CaF2-type NiSi2 (+2% [110] uniaxial strain) was studied in GFN1-xTB (tight binding), where its V/N equals 15.0 Å^3/atom. Experimentally, unstrained NiSi2 (Fm-3m) has a volume of 13.17 Å³/atom (diffraction).

Cs2MnCl4Br2 (space group I4/mmm) was studied in r2SCAN meta-GGA, where its V/N equals 31.6 Å^3/atom.

CaSn2O5 (space group Cmcm) was studied in r2SCAN meta-GGA, where its V/N equals 14.3 Å^3/atom.

Within r2SCAN meta-GGA, Tl4InBr3I2 (space group #12) is found to have a V/N of 39.8 Å^3/atom.

Within SevenNet-l3i5 (machine-learned potential), SrBi2S6 (space group P-31m) is found to have a V/N of 28.4 Å^3/atom.

Within MACE-MPA-0+D3(BJ) (machine-learned potential), C4N6 (space group #64) (at 6 GPa) (remark: doubtful: it relaxed to a cell whose proportions differ from the given one's by over 8%) is found to have a V/N of 11.9 Å^3/atom. Experiment gives C4N6 (Cmce) at ambient pressure a volume of 14.21 Å³/atom (150 K, diffraction).

CaPbF6 (space group #225) (at 6 GPa) was studied in r2SCAN meta-GGA, where its V/N equals 18.4 Å^3/atom.

Ti2Sn3S7Se3 (space group P3m1) was studied in rVV10, where its V/N equals 23.1 Å^3/atom.

Within GGA-PBEsol, BeZn2O3 (space group #36) is found to have a V/N of 9.8 Å^3/atom.

Within PET-MAD-S 1.6 (machine-learned potential), Cd2HgSTe2 (space group #44) is found to have a V/N of 31.9 Å^3/atom.

K2Ca2PAs (space group #99) was studied in rMS-RPBEl, where its V/N equals 34.4 Å^3/atom.

Mg3La (space group #221) was studied in DFT-LDA, where its V/N equals 26.2 Å^3/atom. Experimentally, Mg3La (Fm-3m) has a volume of 26.16 Å³/atom (diffraction).